DFT results

PuTl3Rb2O6 (space group C2/m)
functional: r2SCAN
volume: 20.4 Å³/atom

AuGdGe (space group P63mc)
functional: r2SCAN
volume: 21.4 Å³/atom

RhCuIn2 (space group P4/mmm)
functional: r2SCAN
volume: 16.5 Å³/atom

Rh2YLaGe4 (space group Immm)
functional: r2SCAN
volume: 19.6 Å³/atom

TcBr3 (space group P63/mcm)
functional: r2SCAN+rVV10
volume: 27.7 Å³/atom
lab value: TcBr3 (Pmmn): volume = 26.39 Å³/atom (149 K, diffraction)

ScP3O9 (space group Cc)
functional: r2SCAN
volume: 13.2 Å³/atom
lab value: ScP3O9 (I-43d): volume = 14.24 Å³/atom (diffraction)

ZnNiMn2N (space group P4/mmm)
functional: r2SCAN
volume: 11.6 Å³/atom

BaRhAl9 (space group P63/mmc)
functional: r2SCAN
volume: 18.9 Å³/atom

V3Sc2Ge4 (space group P21/c)
functional: r2SCAN
volume: 16.0 Å³/atom

AuRbPo2 (space group P4/mbm)
functional: r2SCAN+rVV10
volume: 36.6 Å³/atom

LiFe2Br6 (space group C2/c)
functional: r2SCAN+U+rVV10
volume: 30.1 Å³/atom

Ir3Ru2Co (space group P21/m)
functional: r2SCAN
volume: 13.5 Å³/atom

AgCu4Mg5 (space group P4/mmm)
functional: r2SCAN
volume: 15.8 Å³/atom

SnPb2GeS5 (space group Cmc21)
functional: r2SCAN+rVV10
volume: 24.4 Å³/atom

AgMgSb (space group F-43m)
functional: r2SCAN
volume: 24.6 Å³/atom
lab value: AgMgSb (I-4c2): volume = 22.27 Å³/atom (diffraction)

Al7Au4La3 (space group C2/m)
functional: r2SCAN
volume: 20.7 Å³/atom

Cu2AsO5 (space group Cmcm)
functional: r2SCAN
volume: 10.7 Å³/atom
lab value: Cu2AsO5 (Pnnm): volume = 13.06 Å³/atom (diffraction)

RhMgBaSi (space group P4/nmm)
functional: r2SCAN
volume: 27.4 Å³/atom

VRh4CuGa2 (space group P4/mmm)
functional: r2SCAN
volume: 13.3 Å³/atom

TaMnPt2 (space group Pmmm)
functional: r2SCAN
volume: 15.4 Å³/atom

Ag5Na3Br8 (space group R-3m)
functional: r2SCAN+rVV10
volume: 24.3 Å³/atom

Sn2RhNiBa (space group I-4m2)
functional: r2SCAN
volume: 24.1 Å³/atom

Ag4Y5La (space group P4/mmm)
functional: r2SCAN
volume: 26.2 Å³/atom

InNi2Sr (space group R-3m)
functional: r2SCAN
volume: 21.7 Å³/atom